Simulation summary

crystal; space group; method; remark; maximum zone-center phonon frequency (no LO-TO splitting) [cm^-1]; measured
LiSiF₅; C2/c, #15; r2SCAN+rVV10; without LO-TO splitting; 848; -
anticotunnite Cs₂Se; -; r2SCAN+rVV10; without LO-TO splitting; 118; -
Al₁₅AsO₂₄; R3, #146; r2SCAN meta-GGA; without LO-TO splitting; 799; -
Nd₂Ti₂O₅Se₂; C2/m, #12; r2SCAN meta-GGA; without LO-TO splitting; 851; -
CsLuF₄; P2₁/c, #14; r2SCAN meta-GGA; without LO-TO splitting; 557; -
CaSO₄; P6₂22, #180; r2SCAN meta-GGA; without LO-TO splitting; 1172; CaSO4 (Cmcm): highest zone-centre phonon 1160 cm⁻¹ (Raman)
ThGe₂N₄; I-4, #82; r2SCAN meta-GGA; without LO-TO splitting; 808; -
TlAgZnTe2; I-4m2; r2SCAN+rVV10; without LO-TO splitting; 150; -
Na3As-type Na₃Sb; -; r2SCAN meta-GGA; without LO-TO splitting; 203; -
KBi(IO₃)₄; Pnc2, #30; r2SCAN+rVV10; without LO-TO splitting; 803; -
Ti(SCN)₂Cl₂; P2₁/c, #14; r2SCAN+D4; without LO-TO splitting; 2164; -
Na₅SbS₄I₂; Amm2, #38; r2SCAN+rVV10; without LO-TO splitting; 383; -
BiTeI; Pnma, #62; r2SCAN+rVV10; without LO-TO splitting; 153; BiTeI (trigonal layered ambient-pressure phase, P3m1): highest zone-centre phonon 150 cm⁻¹ (single crystal, polarised Raman spectroscopy)
NaLiCrO₄; Imma, #74; r2SCAN meta-GGA; without LO-TO splitting; 917; -
SrBiO2Cl; Cmcm; r2SCAN meta-GGA; without LO-TO splitting; 574; -
BiB₃O₆; R3, #146; HSE06 hybrid DFT; without LO-TO splitting; 1485; BiB3O6 (C2): highest zone-centre phonon 1484 cm⁻¹ (single crystal, 300 K, polarized infrared reflectivity)
Sr₅Ca₄C₉S₃; P2₁, #4; r2SCAN meta-GGA; without LO-TO splitting; 1716; -
LiMoO₃F; C2/m, #12; HSE06 hybrid DFT; without LO-TO splitting; 1056; -
AlAsO₄; P3₁21, #152; r2SCAN meta-GGA; without LO-TO splitting; 1027; -
gamma-Ag₃SI; -; r2SCAN meta-GGA; without LO-TO splitting; 249; -
K₂Sr(CO₃)₂; R-3m, #166; r2SCAN meta-GGA; without LO-TO splitting; 1427; -
Li4HfTe2I4; P2/m; r2SCAN meta-GGA; without LO-TO splitting; 304; -
CdGa₂Te₂Cl₄; P2/m, #10; r2SCAN+rVV10; without LO-TO splitting; 401; -
LiTlHfTe₃; Cmcm, #63; r2SCAN meta-GGA; without LO-TO splitting; 391; -